Simulation summary

Formula & Symmetry & Case & Functional & Remark & Result & expt. \\
\hline
ordered Ge$_{0.5}$Si$_{0.5}$O$_2$ & P6$_3$ & with the lattice vectors of SnSiO$_4$ & DFT (PBE) & - & average distance from each atom to its closest neighbor 1.670 Å; ⟨d$_{NN}$⟩ (Ge site, 4-fold coordination) 1.773 Å & - \\
Pd-Cu-Sn compound Pd$_3$CuSn$_4$ & P$\bar{3}$m1 & - & PET-OMat-S (machine-learned potential) & - & arithmetic mean of the Voigt and Reuss shear moduli 19.80 GPa; Young's modulus E in the Hill approximation 55.27 GPa; C$_{11}$ 95.85 GPa; C$_{12}$ 80.02 GPa; C$_{13}$ 82.41 GPa; C$_{33}$ 128.1 GPa & - \\
titanium cadmium aluminum carbide (Ti$_4$CdAlC$_2$) & P$\bar{6}$m2 & (10$\bar{1}$0)-plane biaxial strain: -1.6% & PET-OMAD-S (machine-learned potential) & - & cell volume per atom 14 Å^3/atom & - \\
GaB$_5$N$_4$As$_2$ & Amm2 & with the lattice vectors of GaB$_5$N$_4$P$_2$ & DFT-LDA & - & density of states within about 0.4 eV of the Fermi energy 0.082 states/eV per atom & - \\
strontium zirconium selenide & P6$_3$/mmc & at 0.5 GPa & DFT (PBEsol) & doubtful & density of states within about 0.2 eV of the Fermi energy 0.282 states/eV per atom & - \\
GST124 & R3m & applied [1$\bar{1}$00]–[11$\bar{2}$0] shear of +5.4% & DFT-LDA & - & energy relative to the unstrained structure 8.777 meV/atom; shear stress component 1.653 GPa & - \\
W2S3Se & P3m1 & -1.2% biaxial strain in the (0001) plane & GFN1-xTB (tight binding) & - & energy relative to the unstrained structure 3.715 meV/atom; average in-plane stress (σ$_{xx}$ + σ$_{yy}$)/2 (tensile > 0) -2.904 GPa & - \\
Pd3Ni5Si8 & Pm & +3% biaxial strain in the (010) plane & MACE-MPA-0 (machine-learned potential) & - & energy relative to the unstrained structure 10.88 meV/atom; average in-plane stress (σ$_{xx}$ + σ$_{yy}$)/2 (tensile > 0) 4.471 GPa & - \\
Mg4SSe2Te & Pmm2 & - & DFT (PBEsol) & - & mass density 3.212 g/cm³; average distance from each atom to its closest neighbor 2.562 Å; unit cell dimension a 4.254 Å; lattice constant b 4.256 Å; c-axis lattice parameter 11.85 Å; ⟨d$_{NN}$⟩ (Mg site, 4-fold coordination) 2.595 Å & - \\
2H-silicon carbide & P6$_3$mc & +0.5% uniaxial strain parallel to [0001] & GFN1-xTB (tight binding) & - & cell volume per atom 11 Å^3/atom & unstrained SiC (P63mc): volume 10.34 Å³/atom (diffraction) \\
Ni-Li-Al compound Ni$_{12}$LiAl$_3$ & P4/mmm & - & DFT-LDA & - & magnetic moment 0.2 Bohr magnetons per atom & - \\
ordered Mg$_{0.25}$Zn$_{0.75}$O & P3m1 & - & r2SCAN meta-GGA & - & calculated VBM–CBM gap 1.6 eV & Mg0.25Zn0.75O (alloy, wurtzite, P63mc): band gap 3.8 eV (film, 300 K, optical absorption) \\